{"formula": "CaNiCuSi", "sg": "P63mc", "xc": "r²SCAN", "cell volume per atom [A^3/atom]": 17.2}
{"formula": "lutetium pyrosilicate", "sg": "C2/m", "xc": "r2SCAN-L", "cell volume per atom [A^3/atom]": 12.6, "lab value": "volume 12.51 Å³/atom (293 K, diffraction)"}
{"formula": "CsInBr3", "sg": "Fm-3m", "xc": "AM05", "cell volume per atom [A^3/atom]": 38.4}
{"formula": "tetragonal silicon disulfide", "case": "+1.6% biaxial strain parallel to (110)", "xc": "GGA-PBEsol", "cell volume per atom [A^3/atom]": 22.0, "lab value": "unstrained SiS2 (I-42d): volume 21.34 Å³/atom (diffraction)"}
{"formula": "ordered In0.6Al0.4Sb0.6As0.4", "sg": "R3m", "xc": "HSE", "cell volume per atom [A^3/atom]": 30.0}
{"formula": "Pt2InSn", "sg": "P4/mmm", "xc": "HSE", "cell volume per atom [A^3/atom]": 18.0}
{"formula": "Ta6C3N", "sg": "R3", "xc": "r2SCAN+SOC", "cell volume per atom [A^3/atom]": 12.6}
{"formula": "InGa3Te2S2", "sg": "P3m1", "case": "at 1.5 GPa", "xc": "rVV10", "cell volume per atom [A^3/atom]": 26.8}